We ran PBE0-1/3 on Rb2PbSn2Se4 in C2/m and found that its calculated band gap is 2.1 eV.

When the (110) surface of La4YGa5 in P4/mmm (5.2 Å film) is calculated with HSE06 hybrid DFT, the calculated band gap is 0.0 eV.

We ran SCAN+rVV10 on the (100) surface of Ag2TeI4 in I4/m (12.0 Å film) and found that its calculated band gap is 1.2 eV.

We ran mBJ on monoclinic HgCdPdK2Cl8 in #8 and found that its calculated band gap is 2.2 eV.

When a 2D slab of monoclinic ReMo4S8Se2 in #8 (2-layer) is calculated with r²SCAN+D3(BJ), the calculated band gap is 0.0 eV.

When the (010) surface of RaAg2SnS4 in I222 (3.6 Å film) is calculated with HSE06 hybrid DFT, the calculated band gap is 3.0 eV.

We ran r²SCAN+rVV10 on hexagonal Co4WTa in #186 and found that its calculated band gap is 0.0 eV.

When triclinic PtPdY3La2 in #2 is calculated with DFT (PBEsol), the calculated band gap is 0.0 eV.

We ran HSE06+D3 on a 2D slab of monoclinic ordered GaTe0.5S0.5 in #12 (2-layer) and found that its calculated band gap is 1.8 eV.

When orthorhombic IrRu4Sc6 in #44 is calculated with BEEF-vdW, the calculated band gap is 0.0 eV.

We ran PBEsol+DMFT on cubic AlNiPtMg in #216 and found that its calculated band gap is 0.0 eV.

We ran HSE06 hybrid DFT on monoclinic Zn4CdMgS6 in #8 and found that its calculated band gap is 3.2 eV.

When monoclinic Mo5W7(100) in #12 (6.7 Å thin film) is calculated with DFT (PBEsol), the calculated band gap is 0.0 eV.

When tetragonal AlAuTa2(110) in #99 (4.0 Å thin film) is calculated with HSEsol, the calculated band gap is 0.0 eV.

When monoclinic InPdBa(001) in #12 (11.4 Å thin film) is calculated with HSE06 hybrid DFT, the calculated band gap is 0.0 eV.

We ran LAK on monoclinic ordered PbSe0.375S0.625 in #10 and found that its calculated band gap is 1.1 eV.

When the (11-20) surface of RbKAg2Te2 in P-3m1 (7.1 Å film) is calculated with HSE06 hybrid DFT, the calculated band gap is 2.3 eV.

When orthorhombic PdRb2SSe(100) in #44 (7.4 Å thin film) is calculated with r2SCAN meta-GGA, the calculated band gap is 0.7 eV.

We ran HSE06 hybrid DFT on hexagonal ZnCo3(11-20) in #187 (7.5 Å thin film) and found that its calculated band gap is 0.0 eV.

We ran HSE06 hybrid DFT on orthorhombic LiCs2Sb in #63 and found that its calculated band gap is 1.5 eV.

When Rh5Pt3 in P4/mmm is calculated with optB88-vdW, the calculated band gap is 0.0 eV.

When a 2D slab of rhombohedral TaTe2 (tantalum ditelluride) in #160 (2-layer) is calculated with HSE03+SOC, the calculated band gap is 0.0 eV. When bulk TaTe2 (C2/m) is measured, the band gap is 0 eV (metallic, no gap).

When monoclinic Zr3Sn2Se8(110) in #12 (13.3 Å thin film) is calculated with DFT (PBEsol), the calculated band gap is 0.5 eV.

When LiSrSb in P4/nmm is calculated with DFT-LDA, the calculated band gap is 0.6 eV.